How well do first-principles methods describe rock-salt LiCl?

Bulk modulus. Calculations give 27.4 GPa with revPBE, 33.8 GPa with PBE0, 41.03 GPa with LDA, 31.9 GPa with PBE, 34.3 GPa with rev-vdW-DF2, 35.29 GPa with PBEsol+SOC, 35 GPa with r²SCAN, 38.3 GPa with revPBE+D3, 41.92 GPa with SevenNet-0 (machine-learned potential), 35.7 GPa with vdW-DF3-opt2, 35.19 GPa with PBEsol, 33.7 GPa with HSE06, 27.4 GPa with RPBE and 37 GPa with r2SCAN+rVV10. In the lab it is 29.8 GPa (rocksalt, 298 K, isothermal, from compiled compressibilities), 29.9 GPa (ultrasonic) and 29.7 GPa (NaCl structure, 298 K, adiabatic).

Grüneisen parameter at 300 K. Calculations give 2.131 with PBE, 2.059 with PET-OMAD-S (machine-learned potential), 1.804 with LDA and 1.863 with PBEsol. Experiment gives 1.639 (rock salt, 300 K, from measured expansion, bulk modulus and Cp, ultrasonic pulse), 1.81 (NaCl structure, from thermal data) and 1.69 (NaCl structure, 298 K, thermodynamic).

Cohesive energy. Calculations give 3.39 eV/atom with the RPA on formation and cohesion (on r2SCAN's orbitals), 3.51 eV/atom with r²SCAN, 3.59 eV/atom with r2SCAN+rVV10, 3.58 eV/atom with diffusion Monte Carlo, on the r2SCAN structure, 3.39 eV/atom with RPA, on the r2SCAN structure, 3.63 eV/atom with AFQMC, on the r2SCAN structure and 3.37 eV/atom with PBE. Measurements give 3.59 eV per atom (with the zero-point energy taken out) and 682 kJ/mol, or 3.53 eV per atom (heats of formation).